{"formula": "covellite CuS", "sg": "P63/mmc", "xc": "r2SCAN0", "atomic volume [A^3/atom]": 16.9, "experiment": "volume 16.96 Å³/atom (295 K, diffraction)"}
{"formula": "orthorhombic strontium azide", "sg": "#70", "xc": "revPBE", "remark": "of the electrons alone, at long wavelengths", "optical index n": 1.66, "optical birefringence": 0.378}
{"formula": "triclinic AgBiP₂S₆", "sg": "#2", "xc": "r2SCAN", "cohesive energy E_coh [eV per atom]": 3.29}
{"formula": "monoclinic aluminum molybdate", "xc": "RPBE", "ion-clamped dielectric constant": 3.07}
{"formula": "bowieite (rhodium sesquisulfide)", "xc": "AM05", "atomic volume [A^3/atom]": 15.2, "experiment": "volume 15.54 Å³/atom (diffraction)"}
{"formula": "spinel cobalt chromite", "xc": "r2SCAN", "unit-cell parameter a [Å]": 8.318, "experiment": "a = 8.34 Å (H1_1 (spinel type), diffraction)"}
{"formula": "211 MAX phase Nb₂AlC", "xc": "revPBE", "atomic volume [A^3/atom]": 14.8}
{"formula": "rock-salt AgF", "sg": "Fm-3m", "xc": "PET-MAD (a learned potential that was trained on r2SCAN), at its own relaxed structure and not DFT's", "formation enthalpy [eV per atom]": -1.15, "experiment": "formation enthalpy -202.9 kJ/mol, or -1.051 eV/atom (298 K)"}
{"formula": "GdAlO3 perovskite", "sg": "Pnma", "xc": "LDA", "elastic modulus C33 [GPa]": 396, "elastic modulus C44 [GPa]": 143, "elastic modulus C66 [GPa]": 157}
{"formula": "RhSn2", "sg": "I4/mcm", "xc": "HSE06", "unit-cell parameter a [Å]": 6.445, "c [Å]": 5.604, "experiment": "a = 6.41, c = 5.65 Å (CuAl2 type (C16))"}
{"formula": "cubic tricobalt tetroxide", "sg": "#227", "xc": "vdW-DF3-opt2", "remark": "without LO-TO splitting", "highest-frequency Γ mode without LO–TO splitting [cm-1]": 631, "experiment": "highest zone-centre phonon 697 cm⁻¹ (spinel, powder, Raman)"}
{"formula": "olivine-type Cd2GeO4", "sg": "Pnma", "xc": "B3LYP", "formation enthalpy [eV per atom]": -1.49}
{"formula": "rhombohedral BFO", "xc": "BLYP", "atomic volume [A^3/atom]": 13.6, "experiment": "volume 12.47 Å³/atom (295 K, diffraction)"}
{"formula": "bixbyite-type thallic oxide", "xc": "RPBE", "unit-cell parameter a [Å]": 10.882, "experiment": "a = 10.539 Å (powder, 295 K, X-ray diffraction)"}
{"formula": "orthorhombic manganese metagermanate", "sg": "#61", "xc": "vdW-DF3-opt2", "unit-cell parameter a [Å]": 5.475, "cell length b [Å]": 19.336, "c [Å]": 9.253, "experiment": "a = 5.437, b = 19.245, c = 9.228 Å (diffraction, on the paper's own axes)"}
{"formula": "tetragonal Ba₃InS₄Cl", "sg": "#140", "xc": "PBEsol", "formation enthalpy [eV per atom]": -1.85}
{"formula": "L12 trinickel aluminide", "xc": "r2SCAN+D3", "total magnetic moment per atom [μB/atom]": 0.22, "experiment": "saturation moment per atom 0.0575 μB (L12)"}
{"formula": "tetragonal NbIr", "sg": "#123", "xc": "r2SCAN+D3", "orientation-averaged shear modulus G [GPa]": 115, "isotropic Young's modulus [GPa]": 304, "Poisson coefficient ν in the isotropic approximation": 0.322, "elastic modulus C11 [GPa]": 471, "elastic modulus C12 [GPa]": 154, "elastic modulus C13 [GPa]": 209, "experiment": "Young's modulus 268 GPa (L1_0)"}
{"formula": "orthorhombic potassium sulphate", "sg": "#62", "xc": "revPBE", "calculated Eg^dir [eV]": 5.02}
{"formula": "orthorhombic lead(II) bromide", "xc": "PET-OMATPES (a learned potential that was trained on r2SCAN), at its own relaxed structure and not DFT's", "atomic volume [A^3/atom]": 31.6, "experiment": "volume 30.34 Å³/atom (diffraction)"}
{"formula": "B2 cesium auride", "xc": "AM05", "formation enthalpy [eV per atom]": -0.15}
{"formula": "brucite magnesium dihydroxide", "xc": "optB86b-vdW", "formation enthalpy [eV per atom]": -1.83, "experiment": "formation enthalpy -924.3 kJ/mol (at 298 K)"}
{"formula": "kagome metal CsTi₃Bi₅", "xc": "PBEsol", "elastic modulus C33 [GPa]": 19.6, "elastic modulus C44 [GPa]": 10.7, "elastic modulus C66 [GPa]": 25.4}
{"formula": "hexagonal beryllium aluminum silicate", "sg": "#192", "xc": "r2SCAN", "orientation-averaged shear modulus G [GPa]": 79.4, "isotropic Young's modulus [GPa]": 209, "Poisson coefficient ν in the isotropic approximation": 0.313, "elastic modulus C11 [GPa]": 314, "elastic modulus C12 [GPa]": 133, "elastic modulus C13 [GPa]": 122, "experiment": "shear modulus 79.2 GPa (beryl, 298 K, Voigt-Reuss-Hill average), Poisson's ratio 0.306 (beryl, single crystal, 298 K, sample of density 2.724 g/cm3, Hill average from single-crystal elastic constants, ultrasonic pulse), C11 297.1 GPa (beryl, single crystal, 298 K, sea green beryl), C12 128.9 GPa (hexagonal, single crystal, 298 K), C13 118.5 GPa (hexagonal, single crystal, 298 K)"}
{"formula": "CoBr2", "sg": "P-3m1", "xc": "vdW-DF2, Reuss's bound, as under hydrostatic pressure", "incompressibility [GPa]": 19, "experiment": "bulk modulus 24.9 GPa"}
{"formula": "Zr3Al", "sg": "Pm-3m", "xc": "PBEsol", "total magnetic moment per atom [μB/atom]": 0.00}
{"formula": "tetragonal Tl₄CdI₆", "sg": "#128", "xc": "HSE06", "unit-cell parameter a [Å]": 9.449, "c [Å]": 9.922, "experiment": "a = 9.222, c = 9.603 Å (Tl4HgBr6 type)"}
{"formula": "cubic Be₃Mn₄Si₃O₁₂S", "sg": "#218", "xc": "rVV10", "unit-cell parameter a [Å]": 8.306, "experiment": "a = 8.294 Å (helvine)"}
{"formula": "KBO2", "sg": "R-3c", "xc": "PBEsol", "calculated band gap [eV]": 4.20}
{"formula": "MoBr3", "sg": "Pmmn", "xc": "optB86b-vdW", "remark": "in its own antiferromagnetic order", "total magnetic moment per atom [μB/atom]": 0.00}
{"formula": "wurtzite ZnS", "sg": "P63mc", "xc": "r2SCAN+rVV10", "formation enthalpy [eV per atom]": -0.97, "experiment": "ZnS (F-43m): formation enthalpy -206.1 kJ/mol"}
{"formula": "monoclinic Cs₃Nb₂AsSe₁₁", "sg": "#9", "case": "on the r2SCAN+rVV10 structure", "xc": "HSE06", "calculated band gap [eV]": 1.94}